{"compound": "B6N5As", "space_group": "R32, no. 155", "system": "at p = 1.5 GPa", "method": "HSE06@PBE", "calculated VBM–CBM gap [eV]": 2.36}
{"compound": "TiWS2Se2", "system": "freestanding sheet", "method": "PBEsol", "remark": "doubtful", "electronic DOS g(EF) [states/eV per atom]": 0.456}
{"compound": "Mg3Ag2S4", "space_group": "P-43m, no. 215", "method": "PET-OMat-S (machine-learned potential)", "Hill-averaged shear modulus GH [GPa]": 14.70, "Young's modulus E in the Hill approximation [GPa]": 40.19, "elastic stiffness coefficient c11 [GPa]": 66.55, "elastic stiffness coefficient c12 [GPa]": 42.17, "elastic stiffness coefficient c44 [GPa]": 16.66, "ν_VRH": 0.367}
{"compound": "Pb5Ge11", "space_group": "P3m1, no. 156", "method": "LDA", "K0 [GPa]": 54}
{"compound": "MnMg2In", "space_group": "Fm-3m, no. 225", "method": "PBE", "wavenumber of the lowest-lying optical phonon at the Brillouin zone centre (negative if imaginary) [cm⁻¹]": 99.32}
{"compound": "SbVSe4", "system": "freestanding sheet", "method": "PBEsol", "remark": "not the ground state", "electronic DOS in a window of about ±0.2 eV centered on the Fermi energy [states/eV per atom]": 0.690, "spin polarization near the Fermi level [%]": 37.99, "maximum local spin moment [μB]": 0.942}
{"compound": "CrBr3", "system": "sheet", "method": "PBEsol", "maximum local spin moment [μB]": 2.848}
{"compound": "MoSe2", "system": "freestanding sheet", "method": "HSE06", "calculated VBM–CBM gap [eV]": 2.06}
{"compound": "BaTi2SnS6", "space_group": "P4/mmm", "method": "PBE", "E_f [eV per atom]": -1.13}
{"compound": "ordered Cd0.5Zn0.5Te", "space_group": "Cm, no. 8", "system": "(001)-plane biaxial strain: +3%, cell clamped out of plane", "method": "r²SCAN", "mean NN distance [angstrom]": 2.749, "shortest Cd–X distance (X in the first shell) [angstrom]": 2.857, "longest Cd bond length in the first coordination shell [angstrom]": 2.885}
{"compound": "PbSe", "system": "sheet, -2% biaxial strain in its plane", "method": "MACE-MPA-0 (machine-learned potential)", "remark": "without LO-TO splitting", "highest phonon wavenumber at q = 0 (without LO–TO splitting) [cm⁻¹]": 146}
{"compound": "Li4NH", "space_group": "I4_1/a, no. 88", "method": "PBE0@PBE", "calculated minimum direct energy gap [eV]": 4.135}
{"compound": "Na3PO4", "space_group": "I-42m, no. 121", "system": "keeping the Na3VO4 lattice", "method": "PET-OMat-S (machine-learned potential)", "remark": "without LO-TO splitting", "highest phonon wavenumber at q = 0 (without LO–TO splitting) [cm⁻¹]": 922}
{"compound": "BiSbS2", "space_group": "P3m1, no. 156", "method": "PBE+D3(BJ)", "volume per atom [A^3/atom]": 25.7}
{"compound": "Hf3SnS8", "system": "freestanding sheet, keeping the SnPt3S8 lattice", "method": "PBE", "ionisation energy [eV]": 6.52}
{"compound": "ordered Hf0.5Zr0.5O2", "space_group": "Cmmm, no. 65", "system": "+1% strain applied along the [001] axis", "method": "PBE", "energy relative to the unstrained structure [meV per atom]": 1.355, "uniaxial normal stress (compression negative) [GPa]": 3.496}
{"compound": "trigonal LiNbO3", "method": "PBE", "remark": "doubtful: it includes the strain energy of another functional's geometry", "E_f [eV per atom]": -2.56, "experiment": "formation enthalpy -1365.2 kJ/mol (hexagonal, 298 K)"}
{"compound": "Mo3TiSe8", "space_group": "Pmm2", "method": "PBE+D3(BJ)", "volume per atom [A^3/atom]": 19.9}
{"compound": "Zr3CN2", "space_group": "I4/mmm, no. 139", "method": "WC", "calculated VBM–CBM gap [eV]": 0.00}
{"compound": "HfNiSi2", "space_group": "Pmm2, no. 25", "method": "PBEsol", "calculated VBM–CBM gap [eV]": 0.00}
{"compound": "TiGe", "space_group": "F-43m, no. 216", "method": "CHGNet 0.3.0 (machine-learned potential)", "remark": "without LO-TO splitting", "highest phonon wavenumber at q = 0 (without LO–TO splitting) [cm⁻¹]": 259}
{"compound": "Zn2Al3", "space_group": "C2/m, no. 12", "system": "(100)-plane biaxial strain: -1%", "method": "PBEsol", "volume per atom [A^3/atom]": 15.4}
{"compound": "InCrO3", "space_group": "Pna2_1, no. 33", "system": "opposite spins on successive (010) layers", "method": "TPSS", "calculated VBM–CBM gap [eV]": 0.80}
{"compound": "KScTi2O6", "space_group": "Fm-3m, no. 225", "method": "PBE", "E_f [eV per atom]": -2.65}
{"compound": "Na2Bi2O3Se", "space_group": "Imm2, no. 44", "method": "MACE-MPA-0 (machine-learned potential)", "remark": "without LO-TO splitting", "highest phonon wavenumber at q = 0 (without LO–TO splitting) [cm⁻¹]": 407}
{"compound": "In9Ga3Se6TeS5", "space_group": "P31m", "system": "-1% biaxial strain in the (0001) plane", "method": "PBE+D3(BJ)", "effective mass of electrons [m0]": 0.12}
{"compound": "pyrochlore Y2Hf2O7", "space_group": "Fd-3m", "system": "+1% uniaxial strain along [110], other dimensions held", "method": "PBE", "mean NN distance [angstrom]": 2.131, "shortest Y–X distance (X in the first shell) [angstrom]": 2.276, "longest Y bond length in the first coordination shell [angstrom]": 2.541}
{"compound": "CuAl5", "space_group": "P-3m1, no. 164", "method": "optB86b-vdW", "electronic DOS in a window of about ±0.4 eV centered on the Fermi energy [states/eV per atom]": 0.369}
{"compound": "InGaTeSe", "space_group": "Ima2, no. 46", "method": "r²SCAN", "volume per atom [A^3/atom]": 28.6}
{"compound": "Cd3S2Se", "space_group": "I-4m2, no. 119", "method": "Stillinger-Weber (force field)", "remark": "without LO-TO splitting", "highest phonon wavenumber at q = 0 (without LO–TO splitting) [cm⁻¹]": 376}
{"compound": "MoSSe", "space_group": "P-6m2, no. 187", "system": "(0001)-plane biaxial strain: +2%", "method": "LDA", "remark": "without LO-TO splitting", "highest phonon wavenumber at q = 0 (without LO–TO splitting) [cm⁻¹]": 452, "experiment": "MoSSe (P3m1): highest zone-centre phonon 442 cm⁻¹ (film, 1 layer, 10 K, Raman)"}
{"compound": "SrAl2HfO6", "space_group": "Imm2, no. 44", "method": "MACE-MPA-0 (machine-learned potential)", "volume per atom [A^3/atom]": 10.6}